cubic ZrW₂ in Fd3̄m / GGA-PBEsol / density of states within about 0.2 eV of the Fermi level 0.464 states/eV per atom
orthorhombic AgCuO₄ in Imma, uniaxially strained by +1% along [010] / DFT-LDA / net magnetic moment 0.01 μB/atom
triclinic SnGeSi₄ in P1̄, uniaxially strained by -1% along [010] / GGA-PBEsol / volume 22.4 Å³/atom
trigonal In₄AlGaAs₄Sb₂ in P3m1 / HSEsol / computed band gap 0.43 eV
monoclinic ordered Hf₀.₅Ti₀.₅O₂ in Pc / GGA-PBE / volume 11.0 Å³/atom
cubic Rb₄SeS₄ in P4̄3m / MACE-MPA-0 (machine-learned potential) / shear modulus (Hill average) 7.01 GPa / Young's modulus (Hill average) 17.93 GPa / elastic constant C11 26.47 GPa / elastic constant C12 6.93 GPa / elastic constant C44 5.61 GPa
monoclinic ordered Sc₀.₈Ga₀.₂N in C2/m / GGA-PBE / shortest distance from Ga to its first shell of neighbours 2.200 Å / longest distance from Ga to its first shell of neighbours 2.264 Å
MnPSe3 in C2/m, on the lattice of MnPS3 / r2SCAN0 / net magnetic moment 0.00 μB/atom
tetragonal AgNaO in P4/mmm, at p = 2.5 GPa / PET-MAD-S 1.6 (machine-learned potential) / volume 14.7 Å³/atom; vs measured: AgNaO (I-4m2) at ambient pressure: volume 17.37 Å³/atom (diffraction)
CdMg4S3Se2 in R3m / optB88-vdW / hole mass (harmonic mean over directions) 0.627 m_e
w-BN / HSE / computed smallest direct gap 9.968 eV; vs measured: BN (hexagonal (layered), P63/mmc): smallest direct gap 6.42 eV (film, 300 K, photocurrent excitation spectroscopy)
cubic perovskite BaMoO₃, +2% biaxial strain in (110), no Poisson relaxation / rev-vdW-DF2 / energy relative to the unstrained cell 12.87 meV/atom / mean in-plane stress, positive in tension 7.802 GPa